We ran HSE06 on monoclinic Cu3AgGa2Al2Te8 in C2, monoclinic and found that its calculated VBM–CBM gap is 1.03 eV.

We ran PET-MAD-S 1.6 (machine-learned potential) on a substitutional La impurity at the Sr site (La_Sr) in orthorhombic Sr2MgPd3Ge4 in C222, orthorhombic (1/6 substitution) and found that its energy of substitution is -0.95 eV.

We ran r²SCAN on a neutral vacant Ge site (Va_Ge) (site 4 of 4) in tetragonal SnSi2Ge3 in P-4m2, tetragonal (periodic cell with 24 atoms) and found that its calculated HOMO-LUMO energy gap ΔEHL is 0.000 eV.

We ran HSE06 on orthorhombic MgV2O5 in Cmcm, orthorhombic and found that its length of lattice vector a is 3.655 Å, its unit-cell parameter b is 10.02 Å, its unit-cell parameter c is 11.02 Å, its ρ_calc is 3.394 g cm⁻³, its average nearest-neighbor distance is 1.790 Å and its avg. distance from Mg to its 6 NNs is 2.120 Å. In experiments on MgV2O5 (Cmcm), a = 3.692 Å (X-ray diffraction, on the paper's own axes).

When orthorhombic ordered Mg0.5Cd0.5Zr3 in Cmmm, orthorhombic is calculated with r²SCAN, the shear sound speed (polycrystalline) is 2.622 km s⁻¹ and the θD^el is 309.2 K.

When rhombohedral SrAl2As2 in R-3m, rhombohedral is calculated with LAK, the calculated maximum bandgap in the neighbourhood of the Fermi energy is 0.573 eV and the calculated HOMO-LUMO energy gap ΔEHL is 0.573 eV.

When the orthorhombic KGeNO(100) surface in Pca21, orthorhombic (film 8.6 angstroms in thickness) is calculated with LDA (remark: doubtful: it includes the strain energy of another functional's geometry), the surface energy is 1.00 J/m^2.

When the (110) surface of TaPd5Al4 in P4/mmm (4.2 Å film) is calculated with r²SCAN (remark: doubtful), the E_vac − EF is 4.58 eV.